First-principles data

infinite-layer SrFeO2, gap: own, wavelength: 589, thickness: 500 / r2SCAN+U / computed height of the onset of absorption above the band gap: 0.71 eV / computed Kane energy of the transition across the least direct gap: 2.32 eV / refractive index at 589 nm: 2.43 / birefringence at 589 nm: 0.499
LiMnVO4 in Cmcm, no. 63, gap: HSE06, wavelength: 589, thickness: 500 / an independent-particle absorption spectrum (r2SCAN+U, shifted to HSE06's gap) / computed height of the onset of absorption above the band gap: 0.09 eV / spread of the onset of absorption between polarisations: 0.02 eV / absorption coefficient at 589 nm: 0.00 per μm / limiting solar efficiency of a film 500 nm thick: 0.8 % / refractive index at 589 nm: 2.18 / birefringence at 589 nm: 0.095
Lu2MgSe4 in Fd-3m, no. 227, gap: HSE06, wavelength: 589, thickness: 500 / an independent-particle absorption spectrum (r2SCAN+rVV10, shifted to HSE06's gap) / computed height of the onset of absorption above the band gap: 0.95 eV / spread of the onset of absorption between polarisations: 0.00 eV / absorption coefficient at 589 nm: 0.00 per μm / limiting solar efficiency of a film 500 nm thick: 3.3 % / refractive index at 589 nm: 2.56 / birefringence at 589 nm: 0.000
RbKO in Pnma, no. 62, gap: HSE06, wavelength: 589, thickness: 500 / an independent-particle absorption spectrum (r2SCAN+rVV10, shifted to HSE06's gap) / computed height of the onset of absorption above the band gap: 0.33 eV / spread of the onset of absorption between polarisations: 0.15 eV / absorption coefficient at 589 nm: 0.00 per μm / limiting solar efficiency of a film 500 nm thick: 0.0 % / refractive index at 589 nm: 1.82 / birefringence at 589 nm: 0.032
K2MgCdBr6 in Pmn21, gap: G0W0, wavelength: 589, thickness: 500 / an independent-particle absorption spectrum (r2SCAN, shifted to G0W0's gap) / computed height of the onset of absorption above the band gap: 0.07 eV / refractive index at 589 nm: 1.76 / birefringence at 589 nm: 0.005
TiGeTe2Se in Pnma, no. 62, gap: HSE06, wavelength: 589, thickness: 500 / an independent-particle absorption spectrum (r2SCAN+D4, shifted to HSE06's gap) / computed height of the onset of absorption above the band gap: 0.08 eV / spread of the onset of absorption between polarisations: 0.04 eV / absorption coefficient at 589 nm: 31.49 per μm / limiting solar efficiency of a film 500 nm thick: 11.2 % / refractive index at 589 nm: 3.08 / birefringence at 589 nm: 0.538
La2ZnPtO6 in P21/c, no. 14, gap: HSE06, wavelength: 589, thickness: 500 / an independent-particle absorption spectrum (r2SCAN, shifted to HSE06's gap) / computed height of the onset of absorption above the band gap: 0.46 eV / spread of the onset of absorption between polarisations: 0.05 eV / absorption coefficient at 589 nm: 0.00 per μm / limiting solar efficiency of a film 500 nm thick: 0.5 % / refractive index at 589 nm: 2.37 / birefringence at 589 nm: 0.028
ScHCl2 in P63/mmc, no. 194, gap: HSE06, wavelength: 589, thickness: 500 / an independent-particle absorption spectrum (r2SCAN+rVV10, shifted to HSE06's gap) / computed height of the onset of absorption above the band gap: 0.03 eV / spread of the onset of absorption between polarisations: 0.28 eV / absorption coefficient at 589 nm: 0.00 per μm / limiting solar efficiency of a film 500 nm thick: 0.0 % / refractive index at 589 nm: 2.18 / birefringence at 589 nm: 0.196
RbTl3Br2Cl2 in R-3m, no. 166, gap: HSE06, wavelength: 589, thickness: 500 / an independent-particle absorption spectrum (r2SCAN+rVV10, shifted to HSE06's gap) / computed height of the onset of absorption above the band gap: 0.00 eV / spread of the onset of absorption between polarisations: 0.01 eV / absorption coefficient at 589 nm: 0.00 per μm / limiting solar efficiency of a film 500 nm thick: 0.8 % / refractive index at 589 nm: 2.25 / birefringence at 589 nm: 0.056
KAg2BS3 in P2/c, no. 13, gap: HSE06, wavelength: 589, thickness: 500 / an independent-particle absorption spectrum (r2SCAN+rVV10, shifted to HSE06's gap) / computed height of the onset of absorption above the band gap: 0.42 eV / spread of the onset of absorption between polarisations: 0.40 eV / absorption coefficient at 589 nm: 0.00 per μm / limiting solar efficiency of a film 500 nm thick: 4.1 % / refractive index at 589 nm: 2.45 / birefringence at 589 nm: 0.203
LiScSe2 in C2/m, no. 12, gap: HSE06, wavelength: 589, thickness: 500 / an independent-particle absorption spectrum (r2SCAN+D4, shifted to HSE06's gap) / computed height of the onset of absorption above the band gap: 0.87 eV / spread of the onset of absorption between polarisations: 1.13 eV / absorption coefficient at 589 nm: 0.83 per μm / limiting solar efficiency of a film 500 nm thick: 19.8 % / refractive index at 589 nm: 3.03 / birefringence at 589 nm: 0.271
AlSiP in Pnma, no. 62, gap: HSE06, wavelength: 589, thickness: 500 / an independent-particle absorption spectrum (r2SCAN, shifted to HSE06's gap) / computed height of the onset of absorption above the band gap: 0.78 eV / spread of the onset of absorption between polarisations: 0.44 eV / absorption coefficient at 589 nm: 0.13 per μm / limiting solar efficiency of a film 500 nm thick: 10.7 % / refractive index at 589 nm: 3.35 / birefringence at 589 nm: 0.124
Cu2HgI4 (copper tetraiodomercurate) in I-42m, no. 121, gap: HSE06, wavelength: 1550, thickness: 500 / an independent-particle absorption spectrum (r2SCAN+rVV10, shifted to HSE06's gap) / computed height of the onset of absorption above the band gap: 0.01 eV / spread of the onset of absorption between polarisations: 0.00 eV / absorption coefficient at 1550 nm: 0.00 per μm / limiting solar efficiency of a film 500 nm thick: 29.3 % / refractive index at 1550 nm: 2.47 / birefringence at 1550 nm: 0.012
TeOF2 in P41, no. 76, gap: HSE06, wavelength: 589, thickness: 500 / an independent-particle absorption spectrum (r2SCAN+rVV10, shifted to HSE06's gap) / computed height of the onset of absorption above the band gap: 0.05 eV / spread of the onset of absorption between polarisations: 0.08 eV / absorption coefficient at 589 nm: 0.00 per μm / limiting solar efficiency of a film 500 nm thick: 0.0 % / refractive index at 589 nm: 1.85 / birefringence at 589 nm: 0.014
cubic potassium hexabromopalladate, gap: HSE06, wavelength: 589, thickness: 500 / an independent-particle absorption spectrum (r2SCAN+rVV10, shifted to HSE06's gap) / computed height of the onset of absorption above the band gap: 0.65 eV / spread of the onset of absorption between polarisations: 0.00 eV / absorption coefficient at 589 nm: 10.45 per μm / limiting solar efficiency of a film 500 nm thick: 15.1 % / refractive index at 589 nm: 3.13 / birefringence at 589 nm: 0.000
beta-manganese(II) pyrovanadate, gap: HSE06, wavelength: 589, thickness: 500 / an independent-particle absorption spectrum (r2SCAN+U, shifted to HSE06's gap) / computed height of the onset of absorption above the band gap: 0.07 eV / spread of the onset of absorption between polarisations: 0.05 eV / absorption coefficient at 589 nm: 0.00 per μm / limiting solar efficiency of a film 500 nm thick: 17.2 % / refractive index at 589 nm: 2.76 / birefringence at 589 nm: 0.430
CdCl2-type manganous chloride, gap: HSE06, wavelength: 589, thickness: 500 / an independent-particle absorption spectrum (r2SCAN+U+rVV10, shifted to HSE06's gap) / computed height of the onset of absorption above the band gap: 1.12 eV / spread of the onset of absorption between polarisations: 0.46 eV / absorption coefficient at 589 nm: 0.00 per μm / limiting solar efficiency of a film 500 nm thick: 0.0 % / refractive index at 589 nm: 1.85 / birefringence at 589 nm: 0.050 [experimental value: refractive index 1.708 (powder, at 589 nm, in the basal plane, grain immersion in white light)]
BaLa2ThO6 in P-3m1, no. 164, gap: HSE06, wavelength: 589, thickness: 500 / an independent-particle absorption spectrum (r2SCAN, shifted to HSE06's gap) / computed height of the onset of absorption above the band gap: 0.13 eV / spread of the onset of absorption between polarisations: 0.16 eV / absorption coefficient at 589 nm: 0.00 per μm / limiting solar efficiency of a film 500 nm thick: 0.0 % / refractive index at 589 nm: 2.05 / birefringence at 589 nm: 0.007
La2InSe4Cl in Pbam, gap: HSE06, wavelength: 589, thickness: 500 / an independent-particle absorption spectrum (r2SCAN+rVV10, shifted to HSE06's gap) / computed height of the onset of absorption above the band gap: 0.25 eV / spread of the onset of absorption between polarisations: 0.28 eV / absorption coefficient at 589 nm: 3.38 per μm / limiting solar efficiency of a film 500 nm thick: 22.1 % / refractive index at 589 nm: 3.30 / birefringence at 589 nm: 0.115
ZrIBr in P21/m, no. 11, gap: HSE06, wavelength: 589, thickness: 500 / an independent-particle absorption spectrum (r2SCAN+rVV10, shifted to HSE06's gap) / computed height of the onset of absorption above the band gap: 0.15 eV / spread of the onset of absorption between polarisations: 0.29 eV / absorption coefficient at 589 nm: 12.73 per μm / limiting solar efficiency of a film 500 nm thick: 18.7 % / refractive index at 589 nm: 3.19 / birefringence at 589 nm: 1.094
Nb2I5Br3 in P1, no. 1, gap: HSE06, wavelength: 589, thickness: 500 / an independent-particle absorption spectrum (r2SCAN+D4, shifted to HSE06's gap) / computed height of the onset of absorption above the band gap: 0.16 eV / spread of the onset of absorption between polarisations: 0.20 eV / absorption coefficient at 589 nm: 11.25 per μm / limiting solar efficiency of a film 500 nm thick: 28.0 %
tetragonal inverse spinel magnesium orthostannate, gap: G0W0, wavelength: 589, thickness: 500 / an independent-particle absorption spectrum (r2SCAN, shifted to G0W0's gap) / computed height of the onset of absorption above the band gap: 0.15 eV / refractive index at 589 nm: 1.74 / birefringence at 589 nm: 0.004
KAcSn2O6 in I-42m, no. 121, gap: HSE06, wavelength: 589, thickness: 500 / an independent-particle absorption spectrum (r2SCAN+rVV10, shifted to HSE06's gap) / computed height of the onset of absorption above the band gap: 0.63 eV / spread of the onset of absorption between polarisations: 0.04 eV / absorption coefficient at 589 nm: 0.00 per μm / limiting solar efficiency of a film 500 nm thick: 0.4 % / refractive index at 589 nm: 2.00 / birefringence at 589 nm: 0.011
spinel magnesium scandium selenide in Fd-3m, no. 227, gap: G0W0, wavelength: 480, thickness: 500 / an independent-particle absorption spectrum (r2SCAN+rVV10, shifted to G0W0's gap) / computed height of the onset of absorption above the band gap: 0.33 eV / refractive index at 480 nm: 2.69 / birefringence at 480 nm: 0.000